Computed values

| crystal | space group | system | method | remark | result | measured |
|---|---|---|---|---|---|---|
| cubic Rb2AgAsI6 | Fm-3m | at 2 GPa | LDA | doubtful: the gap is so narrow that the bands may be crossed or inverted | calculated Eg (direct) 0.959 eV | - |
| cubic Na2WS4 | Fd-3m | - | PBE | - | theoretical density 3.377 g/cm³; ⟨dNN⟩ 2.416 Å; lattice parameter along the a axis 11.21 Å; average distance from the S site to its first coordination shell 2.209 Å | - |
| tetragonal PbTiO3 | - | - | WC | - | calculated band gap 1.67 eV | - |
| cubic Cu | Fm-3m | - | r2SCAN | - | compression modulus 164 GPa | bulk modulus 137.8 GPa |
| hexagonal Si3Sb4 | P6_3/m | - | PBE | - | density of states within about 0.4 eV of the Fermi energy 0.332 states/eV per atom | - |
| Pb2ZrTiO6 | Imm2 | +0.75% shear strain between [001] and [010] | r2SCAN | - | electron band mass 0.99 m₀ | - |
| CoAgCu6 | P4/mmm | - | EAM (force field) | - | compression modulus 115 GPa | - |
| D019 V3Sn | P63/mmc | at 4 GPa | r2SCAN | - | lattice parameter along the a axis 5.569 Å; c 4.474 Å; theoretical density 7.505 g/cm³; ⟨dNN⟩ 2.589 Å; minimum first-shell distance around Sn 2.789 Å; d_max from Sn to its first coordination shell 2.846 Å | V3Sn (P63/mmc) at ambient pressure: a = 5.694, c = 4.555 Å (diffraction) |
| rhombohedral SnTiN2 | R-3m | - | LDA | - | volume 11.8 Å³ per atom | - |
| rocksalt MgO | - | - | LDA | - | volume 9.0 Å³ per atom | volume 9.34 Å³/atom (diffraction) |
| Pt2Sn3 | P63/mmc | - | PBE | - | density of states within about 0.2 eV of the Fermi energy 0.359 states/eV per atom | - |
| monoclinic NiCuAl2 | P2/m | - | PBEsol | - | lattice parameter along the a axis 4.289 Å; lattice parameter b 2.710 Å; c 4.690 Å; theoretical density 5.776 g/cm³; ⟨dNN⟩ 2.525 Å; lattice parameter β (conventional cell) 111.7 degrees | - |
| rhombohedral LiSbS2 | R-3m | - | PBE0@PBE | - | calculated band gap 1.99 eV | - |
| NiBr2 | R-3m | +0.8% biaxial strain in the (0001) plane | PBE+D3(BJ) | without LO-TO splitting | maximum zone-center phonon frequency (no LO-TO splitting) 201 1/cm | - |
| rhombohedral NaInH4 | R-3m | - | rev-vdW-DF2 | - | enthalpy of formation 0.24 eV per atom | - |
| rhombohedral ScBi2FeO6 | R3 | +1.5% uniaxial strain along [0001] | SCAN | not the ground state | max. atomic spin moment ms 4.100 μB | - |
| rhombohedral LaAlH6 | R-3m | -0.5% biaxial strain in the (0001) plane | rSCAN | - | volume 9.5 Å³ per atom | - |
| cubic TlPbI3 | Pm-3m | - | LDA (VWN) | - | electron band mass 0.14 m₀ | - |
| orthorhombic HfGeO4 | Cmmm | - | PBEsol | - | hole effective mass mh* harmonically averaged over directions 1.673 m₀; Voigt–Reuss–Hill shear modulus 115.5 GPa; isotropic Young's modulus in the Voigt–Reuss–Hill (VRH) scheme 297.2 GPa; VRH Poisson's ratio 0.287; vL (polycrystal) 6.998 km/s | - |
| orthorhombic ordered W0.5Mo0.5N | Pmm2 | - | PBE | without LO-TO splitting | maximum zone-center phonon frequency (no LO-TO splitting) 565 1/cm | - |
| monoclinic TaSbO5 | Pm | -1.5% biaxial strain in the (001) plane | PBEsol | - | d_max from Ta to its first coordination shell 2.212 Å; out-of-plane strain normal to (001) 0.581 % | - |
| trigonal ordered Bi2Se0.75S0.25 | P3m1 | +2.4% uniaxial strain along [0001], other dimensions held | PBE | - | ⟨dNN⟩ 3.033 Å; minimum first-shell distance around S 2.921 Å; d_max from S to its first coordination shell 3.282 Å | - |
| HfZrGe2O8 | I-4 | at 5 GPa | PET-OMat-S (machine-learned potential) | - | volume 10.4 Å³ per atom | - |
| orthorhombic ordered Zr0.25Ti0.75Si | Cmc2_1 | - | PBE | - | volume 15.7 Å³ per atom | - |